compound  space group  system  method  remark  result  experimental value
Na$_{2}$CdSiSe$_{4}$  No. 121  -  DD-r2SCANH  -  calculated minimum direct band gap 3.180 eV; median ħω of optical transitions 7.381 eV  -
C$_{8}$H$_{12}$O$_{4}$  No. 2  at p = 6 GPa  HSE06+D3(BJ)  -  calculated minimum direct band gap 4.906 eV; m$_{h}$* (harmonic average over directions) 1.848 m_0  -
Ruddlesden-Popper Sr2SnO4  I4/mmm  -  optB86b-vdW  -  calculated minimum direct band gap 3.314 eV  Sr2SnO4 (Cmce): optical gap 4.6 eV (roughly, at an unstated temperature, by optical absorption)
pyrite-type ZnO$_{2}$  -  [110] axis strained uniaxially by +3%  DFT-PBEsol  -  calculated minimum direct band gap 2.309 eV  -
rubidium aluminum bismuth hydride (RbAlBiH)  No. 160  -  HSE12s  -  calculated minimum direct band gap 1.273 eV  -
Al$_{3}$BP$_{4}$  No. 160  -  DFT-HSE06  -  calculated minimum direct band gap 2.007 eV; m$_{h}$* (harmonic average over directions) 0.348 m_0  -
Cs2GeClBr5  I4mm  -  DFT-HSE06  -  calculated minimum direct band gap 2.300 eV  -
CdSn$_{3}$Se$_{2}$Te$_{2}$  No. 160  -  DFT-r2SCAN  doubtful: the gap is so narrow that the bands may be crossed or inverted  calculated minimum direct band gap 0.263 eV  -
Ca$_{3}$Ga$_{3}$Si$_{2}$SbO$_{14}$  No. 150  +3% equibiaxial strain in (0001), other strain components zero  DD-RSH-CAM  -  calculated minimum direct band gap 7.165 eV  -
Kr  No. 229  at p = 3 GPa  HISS  -  calculated minimum direct band gap 9.541 eV  Kr (solid, Fm-3m) at ambient pressure: band gap 11.6 eV (single crystal)
C5H5Cl3Hf  P21/m  at 1.5 GPa  HSE06+D3  -  calculated minimum direct band gap 5.003 eV  -
titanium tungsten oxide (TiWO$_{5}$)  No. 8  -  DFT-HSE06  -  calculated minimum direct band gap 2.929 eV  -
Rb2K2AuBr2Cl  P2/m  +2.4% biaxial strain in the (001) plane  BEEF-vdW  -  calculated minimum direct band gap 3.335 eV  -
francium potassium sodium arsenide (FrKNaAs)  No. 164  -  DFT-HSE06  -  calculated minimum direct band gap 0.294 eV; isotropic shear modulus μ (Hill approximation) 4.39 GPa; polycrystalline Young's modulus (Hill) 10.47 GPa; elastic modulus C$_{11}$ 27.47 GPa; elastic modulus C$_{12}$ 7.14 GPa; elastic modulus C$_{13}$ 2.01 GPa  -
hafnium tin platinum sulfide (HfSn$_{2}$PtS$_{8}$)  No. 10  same cell size and shape as HfSn$_{2}$PtSe$_{8}$  HSE06+D3(BJ)  -  calculated minimum direct band gap 1.566 eV  -
Pb$_{4}$H$_{8}$N$_{2}$S$_{2}$  No. 15  -  DFT-HSE06  -  calculated minimum direct band gap 2.251 eV; m$_{h}$* (harmonic average over directions) 0.540 m_0  -
α-CsReO4  I41/amd  -  HSE06@PBE  -  calculated minimum direct band gap 5.852 eV  -
PtS  P42/mmc  +1.5% biaxial strain in the (001) plane  WC  -  calculated minimum direct band gap 0.429 eV  unstrained PtS (P42/mmc): optical gap 0.8 eV (300 K, direct)
Ag$_{2}$Al$_{2}$S$_{3}$Te  No. 5  [001] axis strained uniaxially by -0.8%  MS-PBEl  -  calculated minimum direct band gap 1.958 eV  -
Cu$_{3}$PSe$_{4}$  No. 31  [100] axis strained uniaxially by +2%  DFT-HSE06  doubtful: the result may owe much to the strain of another method's geometry  calculated minimum direct band gap 1.110 eV  Cu3PSe4 (Pmn21): optical gap 1.4 eV (at room temperature, by diffuse reflectance, on a powder)
C$_{14}$H$_{18}$Ag$_{2}$Cl$_{4}$N$_{2}$  No. 12  -  HSE06+D3  -  calculated minimum direct band gap 1.740 eV  -
Cu4ZnCdSn2S8  C2  +2% biaxial strain in the (001) plane  HSEsol  -  calculated minimum direct band gap 1.177 eV  -
tin selenide (SnSe)  -  isolated sheet, in-plane strain: +3%, biaxial  DFT (LDA)  -  calculated minimum direct band gap 0.944 eV  -
PbLiSeF  No. 129  -  DFT-HSE06  -  calculated minimum direct band gap 2.207 eV; m$_{h}$* (harmonic average over directions) 0.749 m_0  -
Cs2PtSb2  Cmcm  -  TASK  -  calculated minimum direct band gap 1.390 eV  -
Ag$_{3}$PS$_{4}$  No. 121  (001) biaxial strain, ε = -1%  DFT-r2SCAN  -  calculated minimum direct band gap 1.748 eV  unstrained Ag3PS4 (Pmn21): optical gap 2.43 eV (at room temperature, by diffuse reflectance)
potassium silver cobalt chloride (K$_{2}$AgCoCl$_{6}$)  No. 164  -  DFT-HSE06  -  calculated minimum direct band gap 2.484 eV  -
Na$_{2}$ScPSe$_{2}$S$_{2}$  No. 10  -  CAM-B3LYP  -  calculated minimum direct band gap 4.444 eV  -
C$_{3}$H$_{12}$AlN  No. 160  (11$\bar{2}$0) biaxial strain, ε = +2.4%  HSE06+D3  -  calculated minimum direct band gap 6.757 eV; m$_{h}$* (harmonic average over directions) 3.421 m_0; strain energy E$_{s}$ 0.061 meV/atom; half-trace of the in-plane stress tensor (compression negative) 0.221 GPa  -
BaSrAg$_{2}$Au$_{2}$Sn$_{2}$Se$_{8}$  No. 3  (001) biaxial strain, ε = -1%  DFT-HSE06  -  calculated minimum direct band gap 1.311 eV; strain energy E$_{s}$ 0.664 meV/atom; half-trace of the in-plane stress tensor (compression negative) -0.362 GPa  -
CsPo  No. 55  -  DFT-HSE06  -  calculated minimum direct band gap 1.462 eV  -
titanium manganese oxide (TiMnO$_{4}$)  No. 14  -  r2SCANh  -  calculated minimum direct band gap 1.904 eV; largest local magnetic moment (spin contribution) 2.821 μB  -